Calculated properties

crystal; symmetry; case; functional; remark; result; experiment
SrH4O3; Pmc21; Ba substituting for Sr, 1 in 4; PBEsol+D3(BJ); doubtful: it includes the strain energy of another functional's geometry; energy of substitution 0.3 eV; -
(110) gallium phosphide surface; -; 3.8 Å film; PET-MAD-S 1.6 (machine-learned potential); -; surface energy σ 0.7 J m-2; surface energy = 1.9 J/m² (zinc-blende, (110) face)
ordered GaTe0.5Se0.5; No. 186; -; PET-OMat-S+D3(BJ) (machine-learned potential); -; formation energy from the elements -0.4 eV per atom; -
FeNi3; Fm-3m; -; WC; -; "average DOS within approximately ±0.4 eV of the Fermi level 1.372 states/eV per atom; spin polarization near the Fermi level -44.78 %; maximum local spin moment 2.731 μ_B"; FeNi3 (Cu3Au type, Pm-3m): ordered moment = 2.97 μB (for Fe, ordered, neutron diffraction)
(10-10) alpha-manganese telluride surface; No. 194; 11.0 Å film; LDA; not the ground state; electron work function 4.9 eV; MnTe (P63/mmc): work function = 5.14 eV (film, UPS)
ThSc3As4; No. 221; tin at the arsenic position (next to 6 Sc), 12.5% Sn; r²SCAN; -; "a 5.725 Å; mean dopant-site bond length (CN = 6) 2.927 Å; atomic volume change ΔΩ/Ω_0 2.422 %"; -
rhombohedral indium oxide; -; cerium at the indium position, 1 in 12; GGA-PBEsol; -; "a 5.568 Å; lattice parameter c 14.64 Å; mean dopant-site bond length (CN = 6) 2.307 Å; atomic volume change ΔΩ/Ω_0 2.493 %"; -
SnSi2Ge3; No. 119; -; HSE06@PBE; -; "calculated largest eigenvalue gap in the neighborhood of the Fermi level 0.763 eV; calculated highest occupied to lowest unoccupied eigenvalue gap 0.763 eV"; -
(100) manganese arsenide surface; No. 62; 8.1 Å film; PET-OMat-S (machine-learned potential); -; surface energy σ 1.6 J m-2; -
LaSi2TaO8; No. 119; -; GGA-PBEsol; -; "second-order elastic constant C33 452.3 GPa; second-order elastic constant C44 59.73 GPa; Poisson's ratio (Hill) 0.336; isotropic aggregate V_P 6.979 km/s; aggregate shear-wave velocity V_S 3.470 km/s; θ_D^el 510.1 K"; -
Ir3Al; No. 221; neutral iridium on the aluminum site, 32-atom cell, Ir-rich; r²SCAN; -; defect formation energy -0.7 eV; -
(11-20) vanadium monoselenide surface; No. 194; 7.3 Å film; WC; not the ground state; "average DOS within approximately ±0.4 eV of the Fermi level 1.065 states/eV per atom; spin polarization near the Fermi level 42.47 %; maximum local spin moment 1.794 μ_B"; -
(110) orthorhombic distrontium germanide surface; -; 8.8 Å film; GGA-PBE; -; electron work function 2.6 eV; -
(10-10) PbZnSSe surface; No. 186; 10.2 Å film; r²SCAN; -; "mean nearest-neighbor separation 2.490 Å; film thickness (nucleus to nucleus) 11.41 Å; minimum interatomic distance 2.306 Å"; -
lithium iodide; -; (110) thin film, about 11 Å thick; GGA-PBE; -; conduction band minimum below the vacuum level 2.2 eV; -
Sc2AsPO8; No. 119; -; GGA-PBEsol; -; formation energy from the elements -2.7 eV per atom; -
trigonal antimony triiodide; -; two-dimensional (2D) nanosheet, 3 layers; r²SCAN+rVV10; doubtful: the result may have an error that comes from the set-up or the analysis; electron effective mass 0.41 m_0; -
orthorhombic ZnSiN2; Pna21; -; PBE+D3(BJ); doubtful: it includes the strain energy of another functional's geometry; formation energy from the elements -0.9 eV per atom; -
Sb3GaSeS3Te2; No. 8; -; vdW-DF-C09; doubtful: the gap is so narrow that the bands may be inverted; orientationally averaged effective hole mass (harmonic average) 0.336 m_0; -
(100) Sr2TiSnO6 surface; No. 87; 5.6 Å film; GGA-PBE; -; conduction band minimum below the vacuum level 2.3 eV; -
delafossite PdCoO2; R-3m; (10-10) surface, 4.1 Å film; PW91; -; calculated E_gap 0.0 eV; bulk PdCoO2 (delafossite, R-3m): band gap = 0 eV (metallic, no gap)
(100) gallium antimonide surface; No. 119; 8.2 Å film; LDA; doubtful: it includes the strain energy of another functional's geometry; surface energy σ 0.6 J m-2; -
(010) BaZrFe4P4 surface; No. 12; 3.8 Å film; GGA-PBE; doubtful; average DOS within approximately ±0.2 eV of the Fermi level 1.535 states/eV per atom; -
ordered LiAl0.5Ga0.5C; No. 115; -; GGA-PBEsol; doubtful; "mean electronic dielectric constant ε_∞ 8.040; direction-averaged n(0) 2.835"; -